First-principles data

According to r²SCAN+rVV10, Ni3Bi2S2 (space group I213) has a bulk modulus of 81 GPa.

At the r²SCAN+U level, GdMg3Mo6O15N (space group P3m1) shows a computed least direct gap of 1.15 eV.

According to r2SCAN, the H interstitial (H(i)) in Mo3ReSi8 (space group Pm) has a binding energy of one added H atom of -1.36 eV, a volume that one added H atom takes up of 3.5 Å³ and a change of the cell's net moment with one H atom added of 0.00 μB.

At the r2SCAN level, a (101) slab of LaF3 (space group Pnma) shows a surface energy of 0.60 J/m².

At the HSE06 level, NaTlAs4O12 (space group C2/m) shows a computed band gap of 3.16 eV.

As measured, Na2Sn(OH)6 (R-3) has a density of 3.06 g/cm³. According to r²SCAN+rVV10, Na2Sn(OH)6 (space group R-3) has a density of 3.19 g/cm³, an energy above competing phases of 8 meV/atom and a cohesive energy of 3.91 eV/atom.

At the r²SCAN+U level, perovskite CdVO3 (space group Pnma) shows a bulk modulus of 200 GPa.

According to an estimate of Ce³⁺'s light (PBEsol ΔSCF and a learned potential's force constants), Sr3LuInO6 (space group R-3c) has an estimated Stokes shift of Ce³⁺ of 0.18 eV and an estimated width of each of Ce³⁺'s two emission bands at 300 K of 184 meV.

At the r2SCAN level, the (103) surface of NiPbBi2 (space group Pnma) (no spin) shows a work function of 3.87 eV.

At the HSE06 level, VO(AsO4) (space group P21/c) shows a computed least direct gap of 4.08 eV and a computed band gap with spin-orbit coupling of 4.05 eV.

At the r2SCAN level, a (101) slab of FeCo4Al (space group C2/m) shows a surface energy of 2.38 J/m².

According to r2SCAN, the neutral Ir vacancy (V(Ir)) in ordered IrGa0.75Al0.25 (space group Im-3m) (Ir-rich) has a formation energy of -0.21 eV.

According to r²SCAN+D4, a (01-11) slab of GeSi4H2 (space group P3m1) (remark: may be polar) has a surface energy of 1.25 J/m².

At the r²SCANh level, tetragonal zircon BiVO4 (space group I41/amd) shows a computed band gap of 3.60 eV.

At the a search for surface states (r²SCAN) level, BaGa4O7 (space group P-31c) (remark: may differ on a face or cut of like energy) shows a computed part of the gap that surface states fill of 0.39 eV, a computed reach of filled surface states into the gap of 0.34 eV and a computed reach of empty surface states into the gap of 0.05 eV.

At the r²SCAN+rVV10 level, a (101) slab of ordered Ga0.5Al1.5Te3 (space group Pm) shows a surface energy of 0.32 J/m².